Hf6SnBi2 [P-62c] was studied in PET-MAD-S 1.6 (machine-learned potential), where its shear modulus (Hill average) equals 45.39 GPa, its Young's modulus (Hill average) equals 120.2 GPa, its highest zone-centre vibration of the computed cell equals 204.0 cm⁻¹, its Poisson's ratio (Hill average) equals 0.325, its longitudinal speed of sound in a polycrystal equals 3.663 km/s and its transverse speed of sound in a polycrystal equals 1.866 km/s.
Cu2CdSiSe3Te [Cm] was studied in MACE-MPA-0 (machine-learned potential), where its shear modulus (Hill average) equals 19.59 GPa, its Young's modulus (Hill average) equals 52.28 GPa, its Poisson's ratio (Hill average) equals 0.335, its longitudinal speed of sound in a polycrystal equals 3.845 km/s, its transverse speed of sound in a polycrystal equals 1.917 km/s and its elastic Debye temperature equals 220.1 K.
Hf2Pt2Co2ZnGa [P-4m2] (at 4.5 GPa) was studied in vdW-DF2, where its net magnetic moment equals 0.27 μB/atom.
La2Ru3CoGa4 [P-4m2] was studied in HSE12s, where its calculated band gap equals 0.00 eV.
Within DFT (PBEsol), CaMgF4 [Cmcm] is found to have a volume of 13.1 Å³/atom.
Within DFT (r2SCAN), Ga2Al2N3Sb [R3m] is found to have a density of states within about 0.2 eV of the Fermi level of 0.131 states/eV per atom.
Within MACE-MPA-0 (machine-learned potential), Y2Si2Se7 [C2/m] (remark: without LO-TO splitting) is found to have a highest zone-center phonon frequency of 342 cm-1.
AuPd3 [Cmmm] was studied in hybrid DFT (HSE06) (remark: doubtful: it relaxed to a cell whose proportions differ from the given one's by over 8%), where its calculated band gap equals 0.00 eV.
Within WC, CoNi2Al [P4/mmm] is found to have a density of states within about 0.2 eV of the Fermi level of 1.055 states/eV per atom, a mean Fermi velocity of 2.150 10⁵ m/s, a spin polarisation near the Fermi level of -63.87 % and a largest spin moment on one atom of 1.145 μB.
Within PET-OMat-S (machine-learned potential), Magnéli phase W10O29 (sheared by +1.2% between the [001] and [010] axes) is found to have an energy relative to the unstrained cell of 0.430 meV/atom and a shear stress of 0.778 GPa.
Within MACE-MPA-0 (machine-learned potential), Hf3Co2Ir2Si5 [Pmm2] (remark: without LO-TO splitting) is found to have a highest zone-center phonon frequency of 436 cm-1.
In experiments on unstrained SrTiO3 (Pm-3m), the band gap is 3.2 eV (powder, photoelectrochemical photocurrent spectrum). cubic strontium titanium trioxide (under biaxial strain of -1.2% in the (111) plane) was studied in hybrid DFT (HSE06), where its calculated band gap equals 3.35 eV.
CaMg5Se6 [C2/m] (under biaxial strain of +0.8% in the (100) plane) was studied in DFT (PBEsol), where its calculated band gap equals 2.04 eV.
Ta6W5Nb [Immm] (under biaxial strain of -1% in the (001) plane) was studied in PET-OMAD-S (machine-learned potential), where its energy relative to the unstrained cell equals 2.435 meV/atom and its mean in-plane stress, positive in tension equals -2.408 GPa.
Within OFR2, MnF3 [Pm-3m] (spins alternating (111) planes) (remark: doubtful: it includes the strain energy of another functional's geometry) is found to have an energy relative to the ferromagnetic start of 384.2 meV per Mn atom.
La4Zn2Al [R-3m] was studied in DFT (r2SCAN), where its volume equals 28.9 Å³/atom.
C4H6O2 [Fdd2] (external pressure of 4 GPa) was studied in rVV10, where its mean electron effective mass equals 1.65 m_e.
Within hybrid DFT (HSE06), PbHg3S4 [P-43m] is found to have a formation energy of -0.25 eV/atom.
Within BEEF-vdW, Ba2AgHg4Sb3 [P-4m2] (cell parameters taken from Ba2AgAu4Sb3) (remark: doubtful) is found to have a density of states within about 0.2 eV of the Fermi level of 0.418 states/eV per atom.
V2CrRu9 [P4/mmm] was studied in DFT (r2SCAN), where its density of states within about 0.4 eV of the Fermi level equals 1.076 states/eV per atom, its shear modulus (Hill average) equals 157.9 GPa, its Young's modulus (Hill average) equals 403.9 GPa, its elastic constant C11 equals 445.3 GPa, its elastic constant C12 equals 234.7 GPa and its elastic constant C13 equals 235.4 GPa.
Within rev-vdW-DF2, ordered Zn0.5Hg0.5Se [P21/m] is found to have a bulk modulus of 18 GPa.
Experimentally, LiBr (rock salt, Fm-3m) at ambient pressure has a band gap of 7.6 eV (mostly low-temperature values). Within optB88-vdW, wurtzite lithium bromide [P63mc] (external pressure of 1.5 GPa) is found to have a calculated smallest direct gap of 5.207 eV.
MgGeAl2In2Te8 [Cm] was studied in DFT (r2SCAN), where its density of states within about 0.4 eV of the Fermi level equals 0.150 states/eV per atom.
Within DFT (r2SCAN), Y4CoNi3Sn2 [Cm] (under biaxial strain of -1.5% in the (010) plane) is found to have a volume of 19.9 Å³/atom.